Q: What does EAM (force field) give for B2 NiAl (uniaxial strain ∥ [111]: -2%) (remark: without LO-TO splitting)?
A: The highest zone-center phonon is 300 cm⁻¹.

Task: estimate the GGA-PBEsol result for W2AgPt (Pmm2) (on the lattice of W2CoPt).
Answer: density of states within about 0.2 eV of the Fermi level 0.460 states/eV per atom and mean Fermi velocity 4.300 10⁵ m/s

Q: What does HSE06@PBE give for RbAlO2 (Fd-3m, #227) ((111) in-plane biaxial strain of +1.6%)?
A: The calculated band gap is 4.9 eV.

Q: What does r²SCAN give for SrHg (Pm-3m, #221)?
A: The elastic constant C44 is 20.07 GPa, the Poisson's ratio (Hill average) is 0.272, the longitudinal speed of sound in a polycrystal is 2.697 km/s, the transverse speed of sound in a polycrystal is 1.511 km/s and the elastic Debye temperature is 158.7 K.

Task: estimate the r²SCAN result for Ag2H6SeSO10 (P1) (remark: doubtful).
Answer: hole mass (harmonic mean over directions) 4.213 m_e

Task: estimate the HSE result for Ba2AlTaO6 (P4/mmm).
Answer: calculated band gap 2.2 eV

Q: What does GGA-PBE give for MgZn2O3 (P3m1, #156)?
A: The lattice constant a is 3.270 Å, the lattice constant c is 7.970 Å, the density is 4.569 g/cm³, the mean distance to the nearest neighbour is 1.995 Å, the shortest distance from O to its first shell of neighbours is 1.987 Å and the longest distance from O to its first shell of neighbours is 2.008 Å.

Task: estimate the GGA-PBEsol result for WAl2 (I4/mmm, #139).
Answer: calculated band gap 0.0 eV

Experiment gives InN (P63mc) a band gap of 0.7 eV (photoluminescence).
Task: estimate the HSE result for wurtzite InN (P63mc).
Answer: calculated smallest direct gap 0.724 eV

Task: estimate the PET-OMat-S (machine-learned potential) result for LaEuAl8 (Cmmm, #65).
Answer: shear modulus (Hill average) 26.78 GPa and Young's modulus (Hill average) 70.46 GPa

Q: What does GGA-PBE give for Li2SnO2 (P-3m1, #164)?
A: The hole mass (harmonic mean over directions) is 0.975 m_e.

Task: estimate the r²SCAN result for ordered MgS0.8Se0.2 (I-4m2, #119).
Answer: electron effective mass 0.27 electron masses